Calculated properties

We ran rVV10 on L12 CrPt3 (space group Pm-3m) and found that its unit-cell parameter a is 3.954 Å. Experimentally, it has a = 3.873 Å (diffraction).
We ran HSE on monoclinic Cu6Sn5 (space group C2/c, no. 15) and found that its unit-cell parameter a is 11.070 Å, its length of lattice vector b is 7.302 Å, its length of lattice vector c is 9.897 Å and its β is 98.85 °. Experiment gives Cu6Sn5 (C2/c) a = 11.022, b = 7.282, c = 9.827 Å (on the paper's own axes).
When rhombohedral nickel(II) sulfide is calculated with BEEF-vdW, the unit-cell parameter a is 9.655 Å and the length of lattice vector c is 3.167 Å. Measurements on it find a = 9.616, c = 3.152 Å (millerite).
We ran revPBE on CuCd(SeO3)2 (space group P21/c) (remark: it relaxed far from the starting structure) and found that its unit-cell parameter a is 7.373 Å, its length of lattice vector b is 12.700 Å, its length of lattice vector c is 7.593 Å and its β is 96.14 °.
When marcasite-type osmium diantimonide is calculated with r²SCAN+D3, the unit-cell parameter a is 5.946 Å, the length of lattice vector b is 6.695 Å and the length of lattice vector c is 3.220 Å. When it is measured, a = 5.912, c = 3.196 Å (on the paper's own axes).
We ran optB88-vdW on C40 CrSi2 (space group P6222) and found that its unit-cell parameter a is 4.427 Å and its length of lattice vector c is 6.371 Å. When it is measured, a = 4.431, c = 6.364 Å (single crystal, XRD).
We ran vdW-DF3-opt2 on kamiokite (Fe2Mo3O8) and found that its unit-cell parameter a is 5.785 Å and its length of lattice vector c is 9.821 Å. In experiments on it, a = 5.782, c = 10.07 Å (single crystal, 300 K, synchrotron single-crystal XRD).
We ran vdW-DF3-opt2 on A15 Nb3Au and found that its unit-cell parameter a is 5.202 Å. Measurements on it find a = 5.2 Å (A15).
When orthorhombic K3Cu3Th2S7 (space group Cmcm, no. 63) is calculated with SCAN, the unit-cell parameter a is 4.042 Å, the length of lattice vector b is 14.131 Å and the length of lattice vector c is 24.593 Å.
We ran LDA on trigonal manganese(II) bromide (space group P-3m1, no. 164) and found that its unit-cell parameter a is 3.718 Å and its length of lattice vector c is 6.051 Å. Measurements on it find a = 3.869 Å (CdI2 type).
When monoclinic strontium selenate (space group P21/c, no. 14) is calculated with BEEF-vdW, the unit-cell parameter a is 7.023 Å, the length of lattice vector b is 7.530 Å, the length of lattice vector c is 8.830 Å and the β is 126.66 °. As measured, it has b = 7.34 Å (single crystal, single-crystal X-ray diffraction, on the paper's own axes).
We ran r²SCAN+D4 on filled skutterudite LaOs4Sb12 and found that its unit-cell parameter a is 9.335 Å. Measurements on it find a = 9.303 Å (X-ray diffraction).
When hP12-tungsten diboride (space group P63/mmc, no. 194) is calculated with r²SCAN0, the unit-cell parameter a is 3.004 Å and the length of lattice vector c is 13.818 Å. In the lab, it shows a = 2.984, c = 13.886 Å (polycrystal, powder XRD).
When hexagonal VCo3 (space group P63/mmc, no. 194) is calculated with GGA-PBE, the unit-cell parameter a is 4.975 Å. In experiments on it, a = 5.032, c = 12.27 Å (diffraction).
We ran rev-vdW-DF2 on Li2In2SiSe6 (space group Cc) and found that its unit-cell parameter a is 12.722 Å, its length of lattice vector b is 7.367 Å, its length of lattice vector c is 12.678 Å and its β is 110.09 °. In the lab, Li2In2SiSe6 (Cc) shows a = 12.621, b = 7.379, c = 12.58 Å (single crystal, 296 K, single-crystal diffraction, on the paper's own axes).
We ran r²SCAN on L12 PdCu3 (space group Pm-3m, no. 221) and found that its unit-cell parameter a is 3.673 Å. Experiment gives it a = 3.65 Å (L1_2).
We ran PBE0 on monoclinic Ga4SnS7 (space group Pc, no. 7) and found that its unit-cell parameter a is 7.329 Å, its length of lattice vector b is 6.445 Å, its length of lattice vector c is 12.558 Å and its β is 106.08 °. In experiments on Ga4SnS7 (Pc), a = 7.269, b = 6.361, c = 12.408 Å (293 K, X-ray diffraction, on the paper's own axes).
When zinc-blende ZnSe is calculated with r²SCANh, the unit-cell parameter a is 5.666 Å. When it is measured, a = 5.67 Å (cubic).
We ran LAK on rhombohedral Sc3CrO6 (space group R-3, no. 148) and found that its unit-cell parameter a is 8.836 Å and its length of lattice vector c is 10.304 Å. Measurements on it find a = 8.82, c = 10.22 Å.
We ran HSE on hexagonal Ba4Ge3S9Cl2 (space group P63, no. 173) and found that its unit-cell parameter a is 9.936 Å and its length of lattice vector c is 12.184 Å. Experiment gives it a = 9.82, c = 12.054 Å (hexagonal).
When CsCu2I3 (space group Cmcm) is calculated with HSE06+D3, the unit-cell parameter a is 10.249 Å, the length of lattice vector b is 12.795 Å and the length of lattice vector c is 5.991 Å. When CsCu2I3 (Cmcm) is measured, a = 10.505, b = 13.147, c = 6.072 Å (diffraction, on the paper's own axes).
We ran r²SCAN+rVV10 on rock-salt potassium fluoride and found that its unit-cell parameter a is 5.280 Å. As measured, it has a = 5.34 Å (rock-salt, powder X-ray diffraction).
We ran LAK on wurtzite silver iodide and found that its unit-cell parameter a is 4.752 Å and its length of lattice vector c is 7.824 Å. In the lab, it shows a = 4.58, c = 7.49 Å (hexagonal, X-ray diffraction).
When PdTe2 (space group P-3m1) is calculated with GGA-PBE, the unit-cell parameter a is 4.103 Å and the length of lattice vector c is 5.207 Å. Measurements on it find a = 4.03, c = 5.12 Å (CdI2 type (C6)).
When monoclinic tin selenohypodiphosphate (space group P21/c, no. 14) is calculated with OFR2, the unit-cell parameter a is 6.807 Å, the length of lattice vector b is 7.650 Å, the length of lattice vector c is 11.811 Å and the β is 124.60 °. As measured, Sn2P2Se6 (P21/c) has a = 6.81, b = 7.679, c = 11.706 Å (diffraction structure determination, on the paper's own axes).
We ran SCAN on monoclinic hexavanadium tridecaoxide (space group C2/m, no. 12) and found that its unit-cell parameter a is 11.846 Å, its length of lattice vector b is 3.653 Å, its length of lattice vector c is 10.112 Å and its β is 100.76 °. Measurements on V6O13 (C2/m) find a = 11.922, b = 3.68, c = 10.138 Å (on the paper's own axes).
We ran r²SCAN0 on TbN (space group Fm-3m) and found that its unit-cell parameter a is 4.915 Å. Experimentally, TbN (Fm-3m) has a = 4.92 Å.
We ran LDA on rhombohedral thallium bismuth telluride (space group R-3m, no. 166) and found that its unit-cell parameter a is 4.464 Å and its length of lattice vector c is 22.648 Å. In experiments on it, a = 4.509, c = 23.13 Å (F5_1).
We ran r²SCAN+rVV10 on MnGeAs2 (space group I-42d) and found that its unit-cell parameter a is 5.802 Å and its length of lattice vector c is 11.003 Å.
We ran BEEF-vdW on defect chalcopyrite HgIn2Te4 and found that its unit-cell parameter a is 6.465 Å and its length of lattice vector c is 12.783 Å. Measurements on it find a = 6.186, c = 12.37 Å (defect chalcopyrite, 298 K, structure assignment uncertain).
We ran r²SCAN-L on rhombohedral bismuth triiodide and found that its unit-cell parameter a is 7.688 Å and its length of lattice vector c is 21.625 Å. When BiI3 (R-3) is measured, a = 7.525, c = 20.72 Å (rhombohedral layered, hexagonal setting, X-ray diffraction).
When 2H-tin disulfide is calculated with r²SCAN+D3, the unit-cell parameter a is 3.659 Å and the length of lattice vector c is 5.954 Å. In experiments on it, a = 3.65, c = 5.9 Å (1T layered).